{"formula": "In2GaSe3", "case": "two-dimensional crystal, uniaxial strain of -0.5% parallel to the shortest primitive vector", "xc": "DFT (PBEsol)", "in-plane transverse strain [%]": 0.139}
{"formula": "cinnabar-type cadmium(II) telluride", "sg": "#152", "case": "ε_biax = +1.5% in the (10-10) plane", "xc": "bond-order (force field)", "average volume per atom [Å³/atom]": 30.7, "experiment": "unstrained CdTe (F-43m): volume = 34.01 Å³/atom (diffraction)"}
{"formula": "orthorhombic Pb3HfSn2S9", "sg": "#65", "xc": "DFT (LDA)", "remark": "doubtful", "near-Fermi-level density of states (DOS, window half-width ≈ 0.4 eV) [states/eV per atom]": 0.285}
{"formula": "orthorhombic SnO2 (stannic oxide)", "sg": "#60", "case": "in the unit cell of PbO2", "xc": "PET-OMat-S (machine-learned potential)", "compression modulus [GPa]": 65, "experiment": "unstrained SnO2 (Pbcn): bulk modulus = 199 GPa (powder, X-ray diffraction in a diamond anvil cell)"}
{"formula": "HfZrN2", "sg": "P4/mmm", "xc": "RPBE", "theoretical bandgap energy [eV]": 0.00}
{"formula": "Ca2MnVO6", "sg": "P4/mmm", "xc": "DFT (PBE)", "average volume per atom [Å³/atom]": 10.9}
{"formula": "orthorhombic tridymite (silicon dioxide)", "sg": "#20", "case": "-4.5% uniaxial deformation along [010], cell otherwise fixed", "xc": "PET-OMAD-S (machine-learned potential)", "E_strained − E_unstrained [meV per atom]": 6.706, "uniaxial stress (tension positive) [GPa]": -3.132}
{"formula": "tetragonal Ga4AlSbAs4", "sg": "#119", "xc": "GFN1-xTB (tight binding)", "compression modulus [GPa]": 58}